formula  symmetry  case  experiment  functional  average volume per atom [A^3/atom]
ordered Cd$_{0.5}$Hg$_{0.5}$S  C2  -  -  rVV10  23.5
HfNi$_4$Ga  Cmmm  -  -  HSE06 hybrid DFT  12.9
Cu$_2$ZnPbSe$_4$  I$\bar{4}$2m  -  -  PET-MAD-S 1.6 (machine-learned potential)  24.0
Pt$_4$Si  I4/m  -  -  TM  14.8
ReSeS  P2/m  -  -  rVV10  20.1
Ni$_7$Al  I4/mmm  -  -  EAM (force field)  11.0
Pd$_2$CuSn$_2$  P$\bar{3}$m1  -  -  WC  18.4
Bi4SOSe2Cl4  Cm, No. 8  -  -  rVV10  27.5
ordered Rb$_{0.5}$K$_{1.5}$N$_2$F  Cm  P = 10 GPa  -  DFT-LDA  14.2
TiAl  P4/mmm  -  -  r2SCAN meta-GGA  16.6
YAlGe  P$\bar{6}$2m  -  YAlGe (Cmcm): volume = 20.31 Å³/atom (diffraction)  r2SCAN meta-GGA  20.3
LaLuSeS  Cm  -  -  DFT (PBEsol)  22.8